Crystal; Space group; Theory; Remark; Volume per atom [Å^3/atom]; experiment
tetragonal ordered Si0.25Ge0.75O2; P-4m2; rigid-ion Morse (force field); -; 19.8; -
tetragonal GeSi2; I-4m2; GGA-PBE; -; 21.5; -
tetragonal ordered Ba0.25Sr0.75FCl; I4mm; SevenNet-l3i5+D3(BJ) (machine-learned potential); -; 20.8; -
orthorhombic ordered In0.5Ga0.25Al0.25Sb0.125As0.875; Amm2; GGA-PBEsol; -; 26.1; -
orthorhombic IrRu; Pmmn; MACE-MPA-0 (machine-learned potential); -; 14.1; -
chalcopyrite lithium indium selenide; -; MACE-MPA-0 (machine-learned potential); -; 26.9; -
orthorhombic Cu5Ni; Cmmm; GGA-PBEsol; -; 11.1; -
tetragonal ordered YSc0.5In0.5N2; I-4m2; r²SCAN; -; 13.4; -
rhombohedral ordered Mg0.2Zn0.8S0.8Se0.2; R3m; r²SCAN; -; 20.8; -
Na3MnCPO7; P21/m; GGA-PBEsol; -; 12.0; volume = 12.01 Å³/atom (300 K, diffraction)
orthorhombic ordered PtGe0.5Si0.5; Pmn21; SevenNet-l3i5 (machine-learned potential); -; 16.2; -
orthorhombic AlCrO2Cl2; Pmm2; rVV10; -; 15.6; -
cubic tantalum (Ta); Im-3m; r²SCAN; -; 18.1; volume = 18.06 Å³/atom (diffraction)
orthorhombic ordered Hf0.25Zr0.25Ti0.5O2; Pmmm; r²SCAN; -; 11.6; -
hexagonal Co3Ti3Si2Ge; P-6; PET-OMat-S (machine-learned potential); -; 13.2; -
rhombohedral PdCo3Si4; R3; SevenNet-0 (machine-learned potential); -; 11.8; -
tetragonal LaVO4; I41/amd; GGA-PBE; -; 15.5; LaVO4 (P21/c): volume = 13.91 Å³/atom (diffraction)
TbLaTe6; Amm2; PBE+D3(BJ); not the ground state; 30.1; -
LaYN2; P4/mmm; AM05; -; 16.3; -
cubic ordered CdTe0.75S0.25; P-43m; Stillinger-Weber (force field); -; 31.5; -
tetragonal CuPtTeS; I-4m2; GGA-PBEsol; -; 17.8; -
MgCr2Se4; Fd-3m; PET-OMat-S (machine-learned potential); -; 22.2; -
rhombohedral AgCo; R-3m; EAM (force field); -; 14.3; -
Zr3C2; R-3c; SevenNet-l3i5 (machine-learned potential); -; 15.7; -